{"compound": "Pd2Se3", "space_group": "Pbcn", "method": "PET-OMAD-S (machine-learned potential)", "mean atomic volume [Å3/atom]": 19.1}
{"compound": "MgLaRhSi2", "space_group": "F222", "method": "MACE-MPA-0 (machine-learned potential)", "mean atomic volume [Å3/atom]": 19.0}
{"compound": "Ag2Zn2InGaS6", "space_group": "P1", "method": "vdW-DF2", "mean atomic volume [Å3/atom]": 24.3}
{"compound": "WAlO4", "space_group": "P-3m1", "method": "hybrid DFT (HSE06)", "mean atomic volume [Å3/atom]": 15.6, "experiment": "WAlO4 (C2/m): volume = 9.78 Å³/atom (diffraction)"}
{"compound": "Ni4ZnAl3", "space_group": "P4/mmm", "method": "DFT (PBEsol)", "mean atomic volume [Å3/atom]": 11.7}
{"compound": "RbCaVI2Cl4", "space_group": "C2", "method": "DFT (PBEsol)", "mean atomic volume [Å3/atom]": 33.1}
{"compound": "Li4CuNBr2", "space_group": "Immm", "method": "PET-OMAD-S (machine-learned potential)", "mean atomic volume [Å3/atom]": 17.0}
{"compound": "SnZnHg2S4", "space_group": "P-42m", "method": "HISS+SOC", "mean atomic volume [Å3/atom]": 25.4}
{"compound": "BaSrCrNbO6", "space_group": "F-43m", "method": "DFT (PBEsol)", "remark": "not the ground state", "mean atomic volume [Å3/atom]": 12.4}
{"compound": "SrS", "space_group": "P63/mmc", "method": "MACE-MPA-0 (machine-learned potential)", "mean atomic volume [Å3/atom]": 27.9, "experiment": "SrS (Fm-3m): volume = 27.27 Å³/atom (diffraction)"}
{"compound": "Li8SrCaBi4", "space_group": "P2/m", "method": "DFT-LDA", "mean atomic volume [Å3/atom]": 22.4}
{"compound": "ZrS3", "space_group": "P21/m", "method": "PET-OMat-S+D3(BJ) (machine-learned potential)", "mean atomic volume [Å3/atom]": 20.2}